- monoclinic O27Ru8Tl8 [C2, monoclinic]: r2SCAN+U max. atomic moment 1.20 μB, spontaneous magnetization 0.00 T, magnetic energy difference ΔE = E_other − EFM (lowest-energy other order) -26 meV per magnetic atom
- Cr3B4 [Immm]: DFT-r2SCAN max. atomic moment 1.48 μB, spontaneous magnetization 0.00 T, absolute DOS spin polarization at EF 0.00 %, magnetic energy difference ΔE = E_other − EFM (lowest-energy other order) -28 meV per magnetic atom
- tetragonal Cu2O4Po [I4_1/a, tetragonal]: DFT-r2SCAN max. atomic moment 0.60 μB, spontaneous magnetization 0.00 T, magnetic energy difference ΔE = E_other − EFM (lowest-energy other order) -16 meV per magnetic atom
- triclinic La10Mg4O30Sn5 [P-1, triclinic]: DFT-r2SCAN (remark: the magnetic order is undecided) max. atomic moment 0.49 μB, spontaneous magnetization 0.00 T, magnetic energy difference ΔE = E_other − EFM (lowest-energy other order) 0.0 meV per magnetic atom
- hexagonal B4Ce3Co11 [P6/mmm, hexagonal]: DFT-r2SCAN (remark: the magnetic order is undecided) max. atomic moment 1.92 μB, spontaneous magnetization 0.40 T, absolute DOS spin polarization at EF 51 %; vs experiment: saturation moment per atom = 0.271 μB (20 K, neutron diffraction)
- orthorhombic CsO6Re2 [Cmmm, orthorhombic]: DFT-r2SCAN max. atomic moment 0.36 μB, spontaneous magnetization 0.00 T, absolute DOS spin polarization at EF 0.00 %, magnetic energy difference ΔE = E_other − EFM (lowest-energy other order) -12 meV per magnetic atom
- TiNb2S6 [P-3m1]: r2SCAN+rVV10 max. atomic moment 0.42 μB, spontaneous magnetization 0.00 T, absolute DOS spin polarization at EF 0.00 %, magnetic energy difference ΔE = E_other − EFM (lowest-energy other order) -7 meV per magnetic atom
- monoclinic CrSe3Tl3 [P2_1/m, monoclinic]: r2SCAN+rVV10 max. atomic moment 2.95 μB, spontaneous magnetization 0.00 T, magnetic energy difference ΔE = E_other − EFM (lowest-energy other order) -3 meV per magnetic atom
- monoclinic B3FeRh6 [Cm, monoclinic]: DFT-r2SCAN max. atomic moment 3.08 μB, spontaneous magnetization 0.50 T, absolute DOS spin polarization at EF 28 %, magnetic energy difference ΔE = E_other − EFM (lowest-energy other order) 37 meV per magnetic atom; vs experiment: B3FeRh6 (alloy, P63mc): saturation moment per atom = 0.36 μB (magnetisation measurement)
- rhombohedral In2Ni4O12RhRu [R3, rhombohedral]: DFT-r2SCAN max. atomic moment 1.48 μB, magnetic energy difference ΔE = E_other − EFM (lowest-energy other order) -71 meV per magnetic atom
- tetragonal BaMn2P2 [I4/mmm, tetragonal]: DFT-r2SCAN max. atomic moment 3.71 μB, spontaneous magnetization 0.00 T; vs experiment: ordered moment = 4.2 μB (ThCr2Si2-type tetragonal, powder, for Mn, neutron diffraction)
- orthorhombic AlCo2Fe4Mn [Pmma, orthorhombic]: DFT-r2SCAN max. atomic moment 3.33 μB, spontaneous magnetization 0.00 T, absolute DOS spin polarization at EF 0.00 %, magnetic energy difference ΔE = E_other − EFM (lowest-energy other order) -15 meV per magnetic atom
- orthorhombic Co3Sb [Cmcm, orthorhombic]: DFT-r2SCAN max. atomic moment 1.94 μB, spontaneous magnetization 1.09 T, absolute DOS spin polarization at EF 55 %, magnetic energy difference ΔE = E_other − EFM (lowest-energy other order) 15 meV per magnetic atom
- V4Mn3Fe [Im-3m]: DFT-r2SCAN max. atomic moment 2.81 μB, spontaneous magnetization 0.15 T, absolute DOS spin polarization at EF 7 %
- rhombohedral Co5Ni10O16 [R-3m, rhombohedral]: r2SCAN+U (remark: the magnetic order is undecided) max. atomic moment 2.58 μB, spontaneous magnetization 0.04 T, magnetic energy difference ΔE = E_other − EFM (lowest-energy other order) -87 meV per magnetic atom
- TiMnIr2 [Fm-3m]: DFT-r2SCAN max. atomic moment 3.95 μB, spontaneous magnetization 0.99 T, absolute DOS spin polarization at EF 22 %, magnetic energy difference ΔE = E_other − EFM (lowest-energy other order) 66.3 meV per magnetic atom
- Sr4Pd [Cmmm]: r2SCAN+rVV10 max. atomic moment 0.02 μB, spontaneous magnetization 0.02 T, absolute DOS spin polarization at EF 5 %
- alpha-O4Sr2V: SCAN (remark: the magnetic order is undecided) max. atomic moment 0.78 μB, spontaneous magnetization 0.13 T, absolute DOS spin polarization at EF 98 %, magnetic energy difference ΔE = E_other − EFM (lowest-energy other order) -1 meV per magnetic atom
- CuPt14TcO16 [P-1]: DFT-r2SCAN (remark: the magnetic order is undecided) max. atomic moment 2.07 μB, spontaneous magnetization 0.11 T, magnetic energy difference ΔE = E_other − EFM (lowest-energy other order) -12 meV per magnetic atom
- BeNiAl4O8 [R-3m]: r2SCAN+U max. atomic moment 1.71 μB, spontaneous magnetization 0.00 T, magnetic energy difference ΔE = E_other − EFM (lowest-energy other order) -5 meV per magnetic atom
- tetragonal GaMgNi [P4/nmm, tetragonal]: DFT-r2SCAN (remark: the magnetic order is undecided) max. atomic moment 0.27 μB, spontaneous magnetization 0.00 T, absolute DOS spin polarization at EF 0.00 %, magnetic energy difference ΔE = E_other − EFM (lowest-energy other order) -1 meV per magnetic atom
- Mn2HfAl [Fm-3m]: DFT-r2SCAN max. atomic moment 3.17 μB, spontaneous magnetization 1.01 T, absolute DOS spin polarization at EF 39 %, magnetic energy difference ΔE = E_other − EFM (lowest-energy other order) 34 meV per magnetic atom
- Ag3Nb4O12 [P-1]: DFT-r2SCAN max. atomic moment 0.44 μB, spontaneous magnetization 0.00 T, magnetic energy difference ΔE = E_other − EFM (lowest-energy other order) -2 meV per magnetic atom
- pyrochlore O7Ru2Y2: DFT-r2SCAN (remark: the magnetic order is undecided) max. atomic moment 1.18 μB, spontaneous magnetization 0.00 T; vs experiment: ordered moment = 1.36 μB (for Ru, roughly, by neutron scattering)